Computed values

According to B3LYP, WMoS2Se2 in P3m1 has a calculated largest gap near EF of 1.661 eV and a calculated HOMO-LUMO gap of 1.661 eV. In the lab, WMoS2Se2 (alloy, P63/mmc) shows an optical gap of 1.74 eV (nanostructure, UV-Vis absorbance). At the mBJ level, Ga6P5As in P3m1, trigonal shows a calculated largest gap near EF of 1.879 eV and a calculated HOMO-LUMO gap of 1.879 eV. According to r2SCAN+D4, a neutral Bi vacancy in RbBiTe2 in P63/mmc (32-atom cell) has a calculated largest gap near EF of 1.230 eV and a calculated HOMO-LUMO gap of 0.000 eV. According to hybrid DFT (HSE06), a neutral N vacancy (next to 1 In, 4 Sc and 1 Y) in YSc2InN4 in I4/mmm (32-atom cell) has a calculated largest gap near EF of 0.930 eV and a calculated HOMO-LUMO gap of 0.000 eV. According to DFT (r2SCAN), a neutral Sn-site vacancy (V_Sn) in Ba2ZrSnO6 in Fm-3m, cubic (40-atom cell) (remark: doubtful: the moment doesn't fit the electron count, so bands are partly filled on this k-mesh) has a calculated largest gap near EF of 3.803 eV and a calculated HOMO-LUMO gap of 0.000 eV. In experiments on undoped BaZr0.5Sn0.5O3 (alloy, Pm-3m), the band gap is 4.2 eV (UV-vis diffuse reflectance at room temperature). According to PBE+D3(BJ), Ga substituting for Si in willemite-II Si3N4 in I-43d (8.33% Ga) has a calculated largest gap near EF of 3.986 eV and a calculated HOMO-LUMO gap of 0.000 eV. Measurements on undoped Si3N4 (amorphous) find a band gap of 5.0 eV (298 K). At the r2SCAN+D3(BJ)-ATM level, a neutral Cd-site vacancy (V_Cd) (site 1 of 2) in Cd2Zn2S3Se in P3m1, trigonal (32-atom cell) (remark: doubtful: the moment doesn't fit the electron count, so bands are partly filled on this k-mesh) shows a calculated largest gap near EF of 1.666 eV and a calculated HOMO-LUMO gap of 0.000 eV. At the TPSS level, enargite-type copper(I) tetrathiophosphate shows a calculated largest gap near EF of 1.127 eV and a calculated HOMO-LUMO gap of 1.127 eV. At the HSE06@PBE level, orthorhombic magnesium germanium nitride shows a calculated largest gap near EF of 4.077 eV and a calculated HOMO-LUMO gap of 4.077 eV. Experimentally, MgGeN2 (Pna21) has a band gap of 4.28 eV (film, optical transmittance). According to r2SCAN+rVV10, a neutral Ge-site vacancy (V_Ge) in CaCl2-type germanium oxide (under -1% of biaxial strain in the (100) plane, 24-atom cell) has a calculated largest gap near EF of 2.140 eV and a calculated HOMO-LUMO gap of 0.000 eV. Measurements on undoped GeO2 (rutile, P42/mnm) find a band gap of 4.68 eV (10 K, optical absorption). According to HSE06@PBE, neutral antisite In on the Al sublattice (In_Al) (site 1 of 2) in In2GaAl2N5 in R3m, rhombohedral (30-atom cell) has a calculated largest gap near EF of 1.744 eV and a calculated HOMO-LUMO gap of 1.744 eV. At the revPBE level, a neutral C-site vacancy (V_C) (site 1 of 3) in moissanite-6H (carborundum) (48-atom cell) shows a calculated largest gap near EF of 0.837 eV and a calculated HOMO-LUMO gap of 0.251 eV. In experiments on undoped SiC (6H, P63mc), the band gap is 3.05 eV.